First-principles data

At the PBE level, tetragonal lanthanum tantalate in P-4m2, No. 115 shows an atomic volume of 13 Å³/atom. In experiments on LaTaO4 (Cmc21), the volume is 13.63 Å³/atom (diffraction).

According to PBEsol, tetragonal Ga2AlP2As in I-4m2, No. 119 has a C13 of 58.50 GPa, a C33 of 122.5 GPa and a C44 of 60.21 GPa.